Task: estimate the PBE+U result for Sb2FeGaO6 [R3].
Answer: net magnetization 0.50 Bohr magnetons per atom

Q: What does r2SCAN+rVV10 give for tetragonal Sr3Ru2O7?
A: The net magnetization is 0.34 Bohr magnetons per atom.

Task: estimate the RPBE result for monoclinic Co10Pd5Ni [Pm].
Answer: net magnetization 1.27 Bohr magnetons per atom

Task: estimate the DFT-LDA result for cubic LaVO3 [Pm-3m].
Answer: net magnetization 0.11 Bohr magnetons per atom

In the lab, unstrained SrRuO3 (orthorhombic) shows a saturation moment per atom of 0.28 μB (low temperature).
Q: What does GGA-PBEsol give for tetragonal SrRuO3 [I4/mcm] (+1% (110) biaxial strain)?
A: The net magnetization is 0.33 Bohr magnetons per atom.

Q: What does GGA-PBE give for orthorhombic V2S5 [Pbam] (P = 10 GPa)?
A: The net magnetization is 0.17 Bohr magnetons per atom.

Task: estimate the GGA-PBEsol result for tetragonal Ta2Cr2TiC5 [I4/mmm].
Answer: net magnetization 0.34 Bohr magnetons per atom

Task: estimate the GGA-PBE result for orthorhombic MnFe2Pt2Ni7 [Pmmm] (-1% uniaxial deformation along [001]).
Answer: net magnetization 1.20 Bohr magnetons per atom

Q: What does GGA-PBEsol give for orthorhombic FeCo3PtNi3 [Pmm2] (uniaxial ε_[010] = +2.4%, ε⊥ = 0)?
A: The net magnetization is 1.27 Bohr magnetons per atom.

Task: estimate the rVV10 result for ScFeBC [P4mm].
Answer: net magnetization 0.37 Bohr magnetons per atom

Q: What does GGA-PBEsol give for tetragonal Fe4Co3Mn [P4/mmm]?
A: The net magnetization is 2.05 Bohr magnetons per atom.

Task: estimate the WC result for Fe7Co4Ni3 [P4/mmm].
Answer: net magnetization 2.02 Bohr magnetons per atom

Experiment gives unstrained MnGe (cubic B20 (FeSi type), P213) a saturation moment per atom of 1 μB (ceramic, high-field magnetisation).
Task: estimate the GGA-PBE result for B20 MnGe (-0.75% (001) biaxial strain).
Answer: net magnetization 1.00 Bohr magnetons per atom

Task: estimate the GGA-PBEsol result for rhombohedral CoAgCu4 [R-3m].
Answer: net magnetization 0.27 Bohr magnetons per atom

Task: estimate the DFT-LDA result for hexagonal TiMn6Al3As3 [P-6m2].
Answer: net magnetization 0.83 Bohr magnetons per atom

Q: What does HSE03 give for rocksalt MnS (at the lattice parameters of CdS)?
A: The net magnetization is 2.50 Bohr magnetons per atom.

Q: What does GGA-PBEsol give for tetragonal La3FeAl2O9 [P4/mmm] (-1% (110) biaxial strain)?
A: The net magnetization is 0.15 Bohr magnetons per atom.

Q: What does DFT-LDA give for rhombohedral TiPS3 [R-3] (-1% (0001) biaxial strain)?
A: The net magnetization is 0.06 Bohr magnetons per atom.

Task: estimate the DFT-LDA result for cubic NbMn2Al [Fm-3m] (+0.5% (001) biaxial strain).
Answer: net magnetization 0.49 Bohr magnetons per atom

Task: estimate the GGA-PBEsol result for monoclinic Mn2IrCo [C2/m] (+3% (001) biaxial strain, out-of-plane dimension fixed) (remark: not the ground state; doubtful).
Answer: net magnetization 0.55 Bohr magnetons per atom

Q: What does GGA-PBEsol give for cubic TiAl3N4 [Pm-3m] (at the lattice parameters of TiGa3N4)?
A: The net magnetization is 0.00 Bohr magnetons per atom.

Q: What does GGA-PBE give for hexagonal V9Re4As [P63/mmc]?
A: The net magnetization is 0.00 Bohr magnetons per atom.

Task: estimate the rVV10 result for VFeP2S6 [C2] (at 1 GPa).
Answer: net magnetization 0.10 Bohr magnetons per atom

Q: What does GGA-PBE give for trigonal HfCrN2 [P3m1]?
A: The net magnetization is 0.53 Bohr magnetons per atom.

Task: estimate the r²SCAN result for hexagonal ZrVS4 [P-6m2] (+0.5% (0001) biaxial strain).
Answer: net magnetization 0.17 Bohr magnetons per atom

In experiments on unstrained LaMnSi2 (Cmcm), the saturation moment per atom is 0.45 μB (powder, 4.2 K, magnetisation extrapolated to infinite field).
Task: estimate the GGA-PBEsol result for orthorhombic LaMnSi2 [Cmcm] (+2% (010) biaxial strain).
Answer: net magnetization 0.44 Bohr magnetons per atom

Measurements on Fe0.4Ni0.6 (alloy, Fm-3m) find a saturation moment per atom of 1.5 μB (magnetisation).
Task: estimate the GGA-PBE result for Fe2Ni3 [I4/mmm].
Answer: net magnetization 1.41 Bohr magnetons per atom

Q: What does LDA (VWN)+U give for Na2NiO2 [P-3m1]?
A: The net magnetization is 0.30 Bohr magnetons per atom.

Q: What does PBE+D2 give for tetragonal Sr3Fe2O5I2 [I4/mmm]?
A: The net magnetization is 0.68 Bohr magnetons per atom.

Task: estimate the GGA-PBEsol result for cubic FeLi3 [Pm-3m].
Answer: net magnetization 0.61 Bohr magnetons per atom

Q: What does PBE+U give for trigonal LiCoFeF6 [P321]?
A: The net magnetization is 0.22 Bohr magnetons per atom.

Q: What does PBE+U give for tetragonal GdCo9Ge4 [I4/mcm]?
A: The net magnetization is 0.02 Bohr magnetons per atom.